GFN1-xTB (tight binding) gives tetragonal Si3GeSn2 in I-4m2 (biaxial ε∥ = +2%, (001) plane) an energy difference ΔE with respect to the unstrained lattice of 5.152 meV/atom and a half-trace of the in-plane stress tensor (compression negative) of 1.565 GPa.

WC predicts that cubic KLiSeO4 in F-43m has a formation energy per atom of -1.38 eV per atom.

PET-OMat-S (machine-learned potential) predicts that monoclinic BaZnCd in C2/m (remark: without LO-TO splitting) has a highest optical phonon frequency at Γ of 111 1/cm.

DFT-r2SCAN gives tetragonal HfPt2Au in I4/mmm (biaxial ε∥ = -0.5%, (001) plane) an average volume per atom of 16.6 Å3/atom.

rigid-ion Morse (force field) gives perovskite MgGeO3 an average volume per atom of 9.4 Å3/atom. As measured, MgGeO3 (C2/c) has a volume of 10.88 Å³/atom (293 K, diffraction).

r²SCAN+D3(BJ) predicts that trigonal Hf2TaSe4Te2 in P3m1 (+0.5% strain applied along the [1-100] axis) (remark: without LO-TO splitting) has a highest optical phonon frequency at Γ of 232 1/cm.

DFT-PBEsol gives orthorhombic TiCo5 in Cmmm (remark: without LO-TO splitting) a highest optical phonon frequency at Γ of 290 1/cm.

PET-OMAD-S (machine-learned potential) gives beta1-Cu3Al (-1% strain applied along the [001] axis) (remark: without LO-TO splitting) a highest optical phonon frequency at Γ of 291 1/cm.

r²SCAN+D3(BJ) gives CdI2-type TiTe2 (+0.5% strain applied along the [1-100] axis) a lattice constant a of 3.794 Å, a c of 6.528 Å, a calculated density of 6.204 g/cm3, a mean nearest-neighbor separation of 2.761 Å, a shortest Te–neighbor distance in the first coordination shell of 2.761 Å and a d_max from Te to its first coordination shell of 2.765 Å. Measurements on unstrained TiTe2 (CdI2 type, P-3m1) find a = 3.764 Å (X-ray diffraction) and a density of 6.26 g/cm³ (X-ray diffraction).

PET-OMat-S (machine-learned potential) gives tetragonal ZrVSn in I4/mmm a bulk modulus B of 118 GPa.

DFT-PBEsol predicts that ZrNiSi in P4/nmm (remark: without LO-TO splitting) has a highest optical phonon frequency at Γ of 384 1/cm.

DFT-HSE06 gives tetragonal BeCdSn2As4 in I-4 a calculated lowest direct bandgap of 0.799 eV.

r²SCAN+D3(BJ)-ATM gives rhombohedral CsSbCl6 in R-3 (biaxial ε∥ = +2.4%, (0001) plane) an energy difference ΔE with respect to the unstrained lattice of 2.615 meV/atom and a half-trace of the in-plane stress tensor (compression negative) of 0.530 GPa.

r²SCAN+D3(BJ) gives rhombohedral ScFClI in R3m (remark: doubtful) a hole effective mass (harmonic mean over directions) of 0.577 mₑ.

PET-OMat-S (machine-learned potential) predicts that cubic ScCo2Sn in Fm-3m (biaxial ε∥ = -1.5%, (001) plane) (remark: without LO-TO splitting) has a highest optical phonon frequency at Γ of 270 1/cm.

DFT-PBEsol gives monoclinic K2ScInO4 in P2/m an average volume per atom of 13.9 Å3/atom.